DFT results

## delta′-NbN (P6<sub>3</sub>/mmc), +3% [0001] uniaxial strain
rVV10 results
volume: 11.2 A^3/atom
expt.: unstrained NbN (P63/mmc): volume = 10.55 Å³/atom (diffraction)

## MnFePtPd (Pmmm)
DFT (PBE) results
remark: not the ground state
volume: 14.4 A^3/atom